Computed values

DFT (PBEsol) run on Ca2AgAu [Fm-3m, cubic] finished: C44 = 25.79 GPa, Poisson's ratio (Voigt–Reuss–Hill average) = 0.313, polycrystalline P-wave velocity = 3.380 km s⁻¹, polycrystalline shear wave velocity = 1.765 km s⁻¹, elastic Debye temperature θD = 205.6 K
DFT (PBEsol) run on Nb4VN5 [Amm2, orthorhombic] (remark: doubtful) finished: ρ(300 K) = 38 micro-ohm cm
r2SCAN0 run on InScGe2O7 [C2] finished: calculated lowest direct bandgap = 5.901 eV
HISS run on HfMo3N4 [Pm-3m, cubic], in the unit cell of HfTi3N4 finished: calculated bandgap = 0.0 eV
WC run on BaCaZnAg [Amm2, orthorhombic] finished: mean density of states in a window of roughly ±0.2 eV centred on EF = 0.735 states/eV per atom, avg. Fermi velocity vF = 4.024 10⁵ m/s
DFT (PBEsol) run on ordered Sr0.75Ca0.25O [P-43m, cubic] finished: hole conductivity effective mass (directional harmonic mean) = 2.335 m_0, G_Hill = 15.32 GPa, E_VRH = 42.82 GPa, highest Γ-point phonon frequency of the simulation cell = 429.1 cm^-1, enthalpy of mixing ΔH_mix from the F-43m end members CaO and SrO = 9.061 meV/atom, Poisson's ratio (Voigt–Reuss–Hill average) = 0.397
r2SCAN meta-GGA run on EuCu2Sn2 [C2/m, monoclinic], in the unit cell of CaCu2Sn2 finished: net spin moment = 1.4 Bohr magnetons per atom
DFT (PBEsol) run on HfSiC2 [P3m1] finished: static dielectric constant ε0 = 18
HSE06 hybrid DFT run on MgYAuGa [F-43m, cubic], -1% uniaxial strain parallel to [110] (remark: without LO-TO splitting) finished: ω_max(Γ) = 218 cm^-1
r2SCAN meta-GGA run on BaCu2InS4 [I-42m, tetragonal] finished: crystal density = 4.726 g/cm3, mean nearest-neighbour distance = 2.501 Å, a = 6.541 Å, c-axis lattice parameter = 8.337 Å, average distance from the In site to its 4 nearest neighbors = 2.481 Å
r2SCAN meta-GGA run on ordered InP0.75Sb0.25 [R3m, rhombohedral] finished: lowest zone-center optical phonon frequency (negative if imaginary) = 33.43 cm^-1
DFT (PBEsol) run on Cs2As2TeSSe4 [P1] finished: crystal density = 4.380 g/cm3, mean nearest-neighbour distance = 2.627 Å, a = 6.723 Å, unit-cell parameter b = 7.593 Å, c-axis lattice parameter = 7.863 Å, average distance from the As site to its 5 nearest neighbors = 2.584 Å
HSE06 hybrid DFT run on BaNiBiO6 [P312, trigonal] (remark: doubtful: the run may have ended in a false, metastable or unconverged electronic or spin state; without LO-TO splitting) finished: ω_max(Γ) = 739 cm^-1
PET-OMat-S (machine-learned potential) run on Y2S3 [C2/m], on the lattice of Sc2S3 finished: lowest zone-center optical phonon frequency (negative if imaginary) = 98.78 cm^-1
vdW-DF3-opt1 run on Rb2Ca2PAs [P4mm, tetragonal] finished: E_f = -0.9 eV/atom
HSE12 run on SrMgPtGe2 [I-4m2, tetragonal], (001)-plane biaxial strain: +1.5% finished: average volume per atom = 21 Å³ per atom
MACE-MPA-0 (machine-learned potential) run on MgZn3S2Se2 [R3m], +0.5% uniaxial strain along [0001] finished: strain-induced change in total energy = 0.167 meV/atom, σ_uniaxial (tensile > 0) = 0.470 GPa
HSE12 run on HfRh2Ga [I4/mmm, tetragonal] finished: calculated bandgap = 0.0 eV
rVV10 run on SrBi2O4 [C2/m, monoclinic], (100)-plane biaxial strain: +1.5% finished: strain-induced change in total energy = 2.073 meV/atom, mean in-plane stress (negative in compression) = 1.189 GPa
PET-MAD-S 1.6 (machine-learned potential) run on SrB2C2 [I4/mcm, tetragonal] finished: incompressibility = 134 GPa
r2SCAN meta-GGA run on NaAg3Br3I [Cm, monoclinic] finished: average volume per atom = 33 Å³ per atom
GFN1-xTB (tight binding) run on 3R-NbS2 [R3m], +1% biaxial strain in the (0001) plane, other dimensions held (remark: doubtful: it relaxed to a cell whose proportions differ from the given one's by over 8%; without LO-TO splitting) finished: ω_max(Γ) = 330 cm^-1; vs expt.: unstrained NbS2 (3-layer polytype, R3m): highest zone-centre phonon 450 cm⁻¹ (Raman spectroscopy)
r2SCAN meta-GGA run on MgSc2Ir [P4/mmm, tetragonal], in the unit cell of MgSc2Ni finished: ρ(300 K) = 39 micro-ohm cm
DFT (PBEsol) run on Ga3SbN2 [Cmc21, orthorhombic] finished: highest Γ-point phonon frequency of the simulation cell = 577.9 cm^-1, enthalpy of mixing ΔH_mix from the P63mc end members GaN and GaSb = 271.3 meV/atom
revM06 run on CsZnI3 [Cmc21], at 1.5 GPa finished: calculated bandgap = 5.6 eV
DFT-LDA run on NiPt5Fe2 [I4/mmm, tetragonal], (001)-plane biaxial strain: -1.2% finished: mean density of states in a window of roughly ±0.2 eV centred on EF = 1.223 states/eV per atom, spin polarization near the Fermi level = -55.94 %, largest on-site spin moment = 3.009 μ_B
HSEsol run on Tl2Ga2AlAs5 [R3m] finished: calculated bandgap = 0.0 eV
PET-OMAD-S (machine-learned potential) run on Rb2NaInF6 [Fm-3m] finished: lowest zone-center optical phonon frequency (negative if imaginary) = -29.98 cm^-1
PET-OMAD-S (machine-learned potential) run on α-quartz silica finished: directionally averaged lattice thermal conductivity κL at room temperature = 5.402 W m⁻¹ K⁻¹, κL perpendicular to c at room temperature = 4.137 W m⁻¹ K⁻¹, phonon thermal conductivity along the c-axis at room temperature = 7.934 W m⁻¹ K⁻¹, direction-averaged lattice contribution to the thermal conductivity at room temperature with every element isotopically pure = 5.413 W m⁻¹ K⁻¹; vs expt.: thermal conductivity 9 W/(m K) (quartz, typical rounded value), thermal conductivity 6.2 W/(m K) (α-quartz, single crystal, in the basal plane, 293 K), thermal conductivity 12.6 W/(m K) (quartz, single crystal, along c, 298 K)
HISS run on AgAuCdSiS4 [I-4, tetragonal] finished: hole conductivity effective mass (directional harmonic mean) = 0.889 m_0, highest Γ-point phonon frequency of the simulation cell = 523.5 cm^-1
DFT (PBEsol) run on In2Ga3N4Sb [R3m, rhombohedral] finished: average volume per atom = 16 Å³ per atom
r2SCAN meta-GGA run on ordered Ge0.4Si0.6 [P63/mmc, hexagonal] finished: average volume per atom = 19 Å³ per atom